Compound & Symmetry & System & experimental value & Method & Remark & Result \\
\hline
gamma-copper monoiodide & - & - & highest zone-centre phonon 126 cm⁻¹ (300 K, inelastic neutron scattering) & HSE06 & without LO-TO splitting & ω$_{max}$(Γ) 122 cm⁻¹ \\
H$_6$O$_2$ICl & R3m, No. 160 & -2% biaxial strain in the (0001) plane & - & r²SCAN+D3(BJ) & - & strain energy per atom 1.034 meV per atom; average of the two in-plane principal stresses (tension taken as positive) -0.584 GPa \\